{"compound": "La2Rh4NiPtB2", "space_group": "I4/mmm, #139", "method": "DFT (r2SCAN)", "average volume per atom [Å³ per atom]": 15.3}
{"compound": "HfTi2S2Se4", "space_group": "P3m1, #156", "method": "r²SCAN+rVV10", "ρ [g cm⁻³]": 5.432, "average distance from each atom to its closest neighbor [Å]": 2.534, "a [Å]": 3.578, "cell parameter along the c axis [Å]": 18.04, "mean distance between the titanium site and the 6 closest atoms [Å]": 2.534}
{"compound": "Rb3LaF6", "space_group": "C2/m, #12", "method": "DFT (r2SCAN)", "average volume per atom [Å³ per atom]": 22.7}
{"compound": "TiVGaAl", "space_group": "Pmmm, #47", "method": "DFT-PBEsol", "B0 [GPa]": 141}
{"compound": "WNbZrSnS8", "space_group": "P-1, #2", "method": "SG4", "ΔHf [eV atom⁻¹]": -0.83}
{"compound": "TeAsBr", "space_group": "P3m1", "method": "RPA@r²SCAN", "ΔHf [eV atom⁻¹]": -0.28}
{"compound": "Cs2NaLiZn2O4", "space_group": "Cm, #8", "method": "DFT-PBEsol", "B0 [GPa]": 45}
{"compound": "Cu2GaAlS4", "space_group": "I-42m, #121", "method": "r²SCAN+D3(BJ)-ATM", "ΔHf [eV atom⁻¹]": -0.88}
{"compound": "ordered Hf0.5Ti0.5Se2", "space_group": "P2/m, #10", "system": "+2% biaxial strain in the (100) plane", "method": "rVV10", "average volume per atom [Å³ per atom]": 24.8}
{"compound": "Ti2TaNbGe2", "space_group": "P-4m2, #115", "system": "on the lattice of Sc2TaNbGe2", "method": "DFT (r2SCAN)", "ρ0λ along c [10⁻¹⁶ Ω m²]": 21.88}
{"compound": "MgScInZn", "space_group": "Pmmm, #47", "method": "hybrid DFT (HSE06)", "ΔHf [eV atom⁻¹]": -0.33}
{"compound": "ZnRh2NiC", "space_group": "P4/mmm, #123", "method": "hybrid DFT (HSE06)", "density of states within about 0.2 eV of the Fermi energy [states/eV per atom]": 0.084, "G_VRH [GPa]": 103.0, "Young's modulus (Voigt–Reuss–Hill average) [GPa]": 269.6, "elastic tensor component C11 [GPa]": 435.8, "elastic tensor component C12 [GPa]": 163.1, "elastic tensor component C13 [GPa]": 137.5}
{"compound": "AlB2-type ScB2", "method": "DFT (r2SCAN)", "average volume per atom [Å³ per atom]": 10.1, "expt.": "volume 10.08 Å³/atom (diffraction)"}
{"compound": "ScSbO3", "space_group": "C2/m, #12", "method": "DFT-PBEsol", "calculated minimum vertical band gap [eV]": 2.753}
{"compound": "HfW2TiO8", "space_group": "Cmmm, #65", "method": "DFT-PBEsol", "lowest optical phonon frequency at Γ (imaginary shown as negative) [cm-1]": -201.9}
{"compound": "Rb2PdF3Cl", "space_group": "Amm2, #38", "method": "DFT (r2SCAN)", "calculated VBM–CBM gap [eV]": 1.95}
{"compound": "N2H8AtCl", "space_group": "F-43m, #216", "system": "at 3 GPa", "method": "PBEsol+SOC", "calculated minimum vertical band gap [eV]": 3.397}
{"compound": "Hf2SnS6", "space_group": "P-3m1, #164", "method": "rVV10", "average volume per atom [Å³ per atom]": 23.0}
{"compound": "Mo2S2SeTe", "space_group": "P3m1", "method": "r²SCAN+rVV10", "average volume per atom [Å³ per atom]": 20.3}
{"compound": "Be3CdZn2S6", "space_group": "P3m1, #156", "method": "DFT-PBEsol", "directional harmonic mean hole mass ⟨1/mh*⟩⁻¹ [mₑ]": 0.636, "G_VRH [GPa]": 37.62, "Young's modulus (Voigt–Reuss–Hill average) [GPa]": 97.61, "elastic tensor component C11 [GPa]": 125.6, "elastic tensor component C12 [GPa]": 52.56}
{"compound": "Zn2HfO4", "space_group": "Imma, #74", "method": "DFT-PBEsol", "average volume per atom [Å³ per atom]": 11.7}
{"compound": "Hg4Se2STe", "space_group": "Amm2, #38", "method": "DFT-PBEsol", "highest phonon frequency at q = 0 for the cell used in the calculation [cm-1]": 233.4, "mixing energy relative to Hg4S3Te and Hg4Se3Te in the Amm2 structure [meV/atom]": 4.391}
{"compound": "Ta2Rh", "space_group": "I4/mcm", "method": "DFT-PBEsol", "lowest optical phonon frequency at Γ (imaginary shown as negative) [cm-1]": 92.37, "ab-plane electron-phonon resistivity at 300 K [uOhm cm]": 61.42, "c-axis electron-phonon resistivity at 300 K [uOhm cm]": 48.51, "electron-phonon coupling strength λ": 0.504, "mean free path of electrons at 300 K [nm]": 2.950}
{"compound": "Cd5ZnS4Se2", "space_group": "P3m1, #156", "method": "B3PW91", "calculated VBM–CBM gap [eV]": 1.99}
{"compound": "PtNO2F6", "space_group": "Cmmm", "method": "HSE06+D3(BJ)", "remark": "doubtful: it relaxed to a cell whose proportions differ from the given one's by over 8%", "calculated VBM–CBM gap [eV]": 1.47}
{"compound": "YZrZn2", "space_group": "Fm-3m", "method": "HISS", "B0 [GPa]": 86}
{"compound": "Tl2Au2Se3S", "space_group": "Amm2, #38", "system": "+1.2% uniaxial strain along [010]", "method": "HISS", "average volume per atom [Å³ per atom]": 27.4}
{"compound": "HgN6", "space_group": "C2", "system": "on the lattice of ZnN6", "method": "DFT (r2SCAN)", "lowest optical phonon frequency at Γ (imaginary shown as negative) [cm-1]": -41.56}
{"compound": "Mn2Co3Al", "space_group": "Cmmm, #65", "system": "+1.5% biaxial strain in the (100) plane", "method": "DFT (r2SCAN)", "remark": "without LO-TO splitting", "maximum zone-center phonon frequency (no LO-TO splitting) [cm-1]": 374}
{"compound": "SrYAl2Ga2", "space_group": "Imm2", "method": "DFT (r2SCAN)", "remark": "doubtful: two programs disagree under PBEsol", "mixing energy relative to SrYAl4 and SrYGa4 in the F-43m structure [meV/atom]": -12.37}
{"compound": "HfAuCu4", "space_group": "F-43m, #216", "system": "+2% biaxial strain in the (001) plane, other dimensions held", "method": "hybrid DFT (HSE06)", "density of states within about 0.2 eV of the Fermi energy [states/eV per atom]": 0.389, "E_strained − E_unstrained [meV/atom]": 11.41, "mean biaxial stress (tension positive) [GPa]": 6.253}
{"compound": "ordered Sr0.8Ca0.2S", "space_group": "I4/mmm, #139", "method": "evGW@r²SCAN", "calculated minimum vertical band gap [eV]": 4.524}